Computed values

Compound	Symmetry	System	Theory	Cell volume per atom [Å³/atom]	measured
delafossite silver indium oxide	-	[112̄0] axis strained uniaxially by -1%	PET-OMat-S+D3(BJ) (machine-learned potential)	14.9	unstrained AgInO2 (R-3m): volume 14.63 Å³/atom (diffraction)
B1 Ga2 N1 P2	Cm	-	PET-MAD-S 1.6 (machine-learned potential)	14.0	-
CaCuSb (calcium copper antimonide)	P6₃/mmc	-	hybrid DFT (HSE06)	23.6	volume 23.29 Å³/atom (diffraction)
Ag2 S2 Se2 Si1 Zn1	Fmm2	-	hybrid DFT (HSE06)	22.7	-
C1 O1 Sc1 Y1	P6₃mc	-	hybrid DFT (HSE06)	15.3	-
CaMnCr₄Se₈ (calcium manganese chromium selenide)	F4̄3m	[111] axis strained uniaxially by +0.5%	HISS	23.1	-
SrCaMgS₃ (strontium calcium magnesium sulfide)	C2/c	-	DFT (r2SCAN)	22.8	-
intermetallic LiNbPtCd	F4̄3m	-	rSCAN	16.0	-
As5 P1 Ta6	P6̄2m	-	hybrid DFT (HSE06)	16.9	-
ScInS₂ (scandium indium sulfide)	P6₃/mmc	-	DFT-PBEsol	21.4	-
Al2 As4 In4 N1 Sb1	Pm	[100] axis strained uniaxially by +1.5%	hybrid DFT (HSE06)	25.1	-
intermetallic Mg₃Sc₄Ru	P4/mmm	-	SevenNet-l3i5 (machine-learned potential)	21.7	-